Computed values

PET-MAD-S 1.6 (machine-learned potential) gives the AuAg5 (110) surface [P4/mmm, #123] (slab thickness = 8.1 Å) an E_surf of 1.0 J m⁻². Measurements on Rb2ZrCl4Br2 (alloy, Fm-3m) find an optical gap of 3.78 eV (optical band gap). r²SCAN+rVV10 gives Rb2ZrCl4Br2 [I4/m, #87] a calculated bandgap energy of 3.7 eV. In experiments on bulk In2O3 (cubic, Ia-3), the band gap is 2.8 eV (direct). HLE17 gives the corundum-type In2O3 (0001) surface (slab thickness = 7.3 Å) a calculated min. direct gap of 2.405 eV. DFT-PBEsol predicts that a neutral Sb antisite on the Al site (next to 3 As and 1 Sb) in Ga5Al2As4Sb3 [P1, #1] (42-atom host supercell, chemical potentials taken from the elemental phases) has a defect formation energy of 2.0 eV. DFT-PBEsol gives a substitutional vanadium impurity at the Ta site in TaFeAs [Pnma, #62] (1 of 8 replaced) a substitution energy E_sub of 0.2 eV. r²SCAN+rVV10 gives Sr2TeSe5 [Cmm2] an optical absorption threshold at 10 per micron of 2.009 eV, an optical reflectivity at a wavelength of 589 nm of 36.55 %, a n(589 nm) of 3.980, an extinction coefficient at 589 nm of 0.536, a n(193 nm) of 1.803 and an extinction coefficient at 193 nm of 1.787. r²SCAN+D3(BJ) predicts that a 2D sheet of GdTe3 [Cmcm, #63] (layer number N = 1) has a max. atomic spin moment ms of 6.791 Bohr magnetons. DFT-r2SCAN gives SrPtZn [P63/mmc, #194] an electronic density of states near the Fermi level (within about 0.2 eV) of 0.370 states/eV per atom. DFT-PBEsol gives a neutral missing F atom (7-fold site) in SrAg6F8 [R-3, #148] (supercell size: 30 atoms) an average outward breathing displacement of the defect's nearest neighbours of -0.255 Å and a maximum host-atom displacement of 0.480 Å. rVV10 predicts that CdSnZn2O4 [Pm, #6] (remark: doubtful: a label or description may not fit the structure that was computed) has a calculated largest energy gap near the Fermi level of 0.892 eV and a calculated energy gap between occupied and unoccupied states of 0.892 eV. SG4 predicts that a neutral Hf self-interstitial in HfZr6In [P4/mmm, #123] (supercell size: 32 atoms) has an electronic density of states near the Fermi level (within about 0.4 eV) of 1.149 states/eV per atom. DFT-PBEsol gives MgSc4Al5 [P4/mmm, #123] a formation energy from the elements of -0.4 eV atom⁻¹. SevenNet-0 (machine-learned potential) gives a substitutional Cd impurity at the Al site (14-fold site) in ScTiNi4Al2 [P4/mmm, #123] (1 of 8 replaced) a substitution energy E_sub of 0.9 eV. DFT-r2SCAN gives Ga7AlN5As3 [P3m1] an electronic density of states near the Fermi level (within about 0.4 eV) of 0.073 states/eV per atom. DFT-r2SCAN predicts that a neutral Pd antisite on the Ga site (site 3 of 3) in Ca2Pd3AuGa4 [P-4m2, #115] (30-atom host supercell, chemical potentials taken from the elemental phases) has a defect formation energy of 0.6 eV. r²SCAN+SOC gives a substitutional I impurity at the Te site in Y3SnTe2 [Immm, #71] (5.56% I-doped) an electronic density of states near the Fermi level (within about 0.4 eV) of 0.370 states/eV per atom. r²SCAN-L predicts that Sr2Pt2SiGe5 [Amm2, #38] has an electronic density of states near the Fermi level (within about 0.4 eV) of 0.330 states/eV per atom. DFT-HSE06 predicts that Ba substituting for Cs (10-fold site) in CsPH [P1] (1 in 12) has a substitution energy E_sub of 0.3 eV. r²SCAN+D3(BJ) gives the Nb4ZnSnC2 (11-20) surface [P-6m2, #187] (slab thickness = 7.9 Å) an E_surf of 2.6 J m⁻². DFT-HSE06 gives the Ti2VC3 (100) surface [I4/mmm, #139] (slab thickness = 6.0 Å) (remark: doubtful: it includes the strain energy of another functional's geometry) an E_surf of 3.6 J m⁻². r²SCAN+rVV10 gives the PbSnSSe (11-20) surface [R3m, #160] (slab thickness = 4.2 Å) (remark: doubtful: the cells may differ in a second way, such as a distortion that only some of them made, so their differences needn't come from the stated change) an E_surf of 0.3 J m⁻². vdW-DF-cx gives the MoPd3 (11-20) surface [R-3m, #166] (slab thickness = 4.1 Å) (remark: doubtful: it includes the strain energy of another functional's geometry) an E_surf of 2.4 J m⁻². DFT-PBEsol gives the FePd3Au (001) surface [C2/c, #15] (slab thickness = 4.5 Å) an electronic density of states near the Fermi level (within about 0.2 eV) of 0.813 states/eV per atom, a spin polarization near EF of -64.00 % and a max. atomic spin moment ms of 3.374 Bohr magnetons. DFT-HSE06 predicts that V3Ir5 [Amm2, #38] has a formation energy from the elements of -0.6 eV atom⁻¹. DFT-HSE06 predicts that the Nb4B2SnGe (11-20) surface [P-6m2, #187] (slab thickness = 4.9 Å) has a calculated bandgap energy of 0.0 eV. DFT-HSE06 predicts that the BaPbCl4 (101) surface [P4/mmm, #123] (slab thickness = 8.2 Å) has a nearest-neighbor distance averaged over all atoms of 3.018 Å, a film thickness measured between the outermost atomic centers of 6.269 Å and a minimum distance between any two atoms of 2.899 Å. DFT (LDA) predicts that Ge substituting for Sn in SnHgS2 [P-3m1] (1 in 9) has a substitution energy E_sub of 0.4 eV. DFT-PBEsol gives Y6As5S [C2/m] a unit cell dimension a of 6.992 Å, a lattice parameter b of 12.10 Å and a unit cell dimension c of 6.990 Å. DFT-HSE06 predicts that a substitutional Sn impurity at the Al site in YAlN2 [P-4m2, #115] (1 of 8 replaced) has a calculated largest energy gap near the Fermi level of 1.393 eV and a calculated energy gap between occupied and unoccupied states of 0.000 eV. SevenNet-l3i5 (machine-learned potential) predicts that Pt4Ag5 [I4/mmm, #139] has a volume of 17 Å³ per atom. WC gives the (110) surface of TiNi4 [I4/m] (7.9 Å film) an electronic density of states near the Fermi level (within about 0.2 eV) of 1.042 states/eV per atom. Measurements on In2S3 (I41/amd) find a formation enthalpy of -355.6 kJ/mol (298 K). AM05 gives beta-In2S3 (remark: doubtful: it includes the strain energy of another functional's geometry) a formation energy from the elements of -0.5 eV atom⁻¹.